Computed values

Experimentally, CuAl0.5Ga0.5O2 (alloy, R-3m) has a band gap of 2.84 eV (optical absorption). DFT-PBE predicts that Cu2GaAlO4 (Pnnm) has a calculated band-gap energy of 1.32 eV.
Experiment gives MgZnO2 (alloy, P63mc) a band gap of 4.5 eV (film). DFT-HSE06 predicts that the (11-20) surface of MgZnO2 (R-3m) (9.1 Å film) has a calculated band-gap energy of 2.57 eV.
DFT-PBEsol predicts that FeTeSe (Pmn2₁, orthorhombic) has a calculated band-gap energy of 0.16 eV.
DFT-r2SCAN gives Co₃Ge₂Se₂ (R3̄m, rhombohedral) a calculated band-gap energy of 0.00 eV.
In experiments on bulk InN (zincblende, F-43m), the band gap is 0.61 eV (direct). DFT-HSE06 gives the (110) surface of InN (F-43m) (8.9 Å film) a calculated band-gap energy of 1.11 eV.
As measured, bulk PbFCl (P4/nmm) has a band gap of 5.2 eV (single crystal, reflection spectroscopy). DFT-PBE gives PbFCl(112̄0) surface (P6₃/mmc, hexagonal) (film 4.3 angstroms in thickness) a calculated band-gap energy of 3.81 eV.
DFT-PBE gives AlGaIn₂Sb₄(112̄0) surface (R3m, rhombohedral) (film 9.1 angstroms in thickness) a calculated band-gap energy of 0.77 eV.
As measured, bulk PtSi (B31, Pnma) has a band gap of 0 eV (a metal, no gap). AM05 gives orthorhombic platinum silicide(010) surface (Pnma, orthorhombic) (film 3.6 angstroms in thickness) a calculated band-gap energy of 0.00 eV.
When BaTiO3 (P4mm) is measured, the band gap is 3.3 eV (n-type). PBE0 gives rhombohedral barium titanate a calculated band-gap energy of 4.81 eV.
DFT-HSE06 predicts that GeSb₂SeTe₃ (R3m, rhombohedral) has a calculated band-gap energy of 0.61 eV.
DFT-HSE06 predicts that Sb₄S₃Te₃(010) surface (Cm, monoclinic) (film 8.2 angstroms in thickness) has a calculated band-gap energy of 1.43 eV.
DFT-PBE gives Nb₄C₂PS(112̄0) surface (P6̄m2, hexagonal) (film 8.3 angstroms in thickness) a calculated band-gap energy of 0.00 eV.